Calculations on n-type conduction in brownmillerite Sr<sub>2</sub>In<sub>2</sub>O<sub>5</sub> [Ima2] with r2SCAN + spin-orbit coupling yield a peak thermoelectric power factor per relaxation time at room temperature of 2.3 ×10¹⁰ W/(m K² s), a peak thermoelectric power factor per relaxation time at 600 K of 6.4 ×10¹⁰ W/(m K² s) and a peak thermoelectric power factor per relaxation time at 900 K of 11 ×10¹⁰ W/(m K² s). With r2SCAN and r2SCAN+rVV10, we obtain for W3Te2Se4 [P-6m2] a n (E ⊥ c) of 3.951 and a refractive index for light polarized along the c axis of 2.450. With DFT-r2SCAN, we obtain for cubic Ga<sub>8</sub>BiAs<sub>7</sub> [F-43m] a pressure coefficient of the highest-frequency mode of 4.8 cm-1/GPa, a Grueneisen coefficient of the highest-lying vibrational mode of 1.26, a min. Grüneisen γ (modes ≥ 50 cm-1) of -1.1 and a bulk modulus of elasticity of 67 GPa. With r2SCAN + spin-orbit coupling, we obtain for cubic Ba<sub>2</sub>PdHfO<sub>6</sub> [Fm-3m] (remark: The undoped crystal's own electrons and holes change the coefficient by 10 μV/K or more up to 10¹⁸ per cm³ at 900 K, and the second set's often at heavier doping and lower temperature too. Those values hang on the gap, and on giving electrons and holes the same relaxation time. r2SCAN usually makes a gap too narrow. HSE06 gives these bands a gap of 2.85 eV) an intrinsic charge-carrier density (n<sub>i</sub>, 900 K) of 1.2e+17 cm⁻³. Calculations on triclinic Ba<sub>2</sub>PbO<sub>3</sub> [P-1] (at 300 K) with DFT-r2SCAN yield a median phonon group velocity (heat-carrying modes, κ<sub>max</sub> direction) of 1.3 km/s and a median lifetime of heat-carrying phonons along the direction of highest thermal conductivity of 11 ps. With r2SCAN + spin-orbit coupling, we obtain for p-type carriers in scheelite-type LaAsO<sub>4</sub> (remark: The holes are so heavy that they may hop rather than move in bands, which the calculation assumes) an absolute Seebeck coefficient S(T = 300 K) at doping level N = 1e+18 cm⁻³ of 808 μV/K, an absolute Seebeck coefficient S(T = 300 K) at doping level N = 1e+19 cm⁻³ of 610 μV/K, an absolute Seebeck coefficient S(T = 300 K) at doping level N = 1e+20 cm⁻³ of 412 μV/K and an absolute Seebeck coefficient S(T = 300 K) at doping level N = 1e+21 cm⁻³ of 222 μV/K. With DFT-r2SCAN, we obtain for orthorhombic CaZrO<sub>3</sub> a low-frequency dielectric constant of 37.5. Measurements on CaZrO3 (Pnma) find a static permittivity of 30 (orthorhombic perovskite). With r2SCAN+rVV10, we obtain for orthorhombic Na<sub>4</sub>BaCl<sub>6</sub> [Cmcm] a 1D u<sub>rms</sub>(Na) at 0 K of 0.072 angstrom, a 1D u<sub>rms</sub>(Ba) at 0 K of 0.044 angstrom and a 1D u<sub>rms</sub>(Cl) at 0 K of 0.062 angstrom.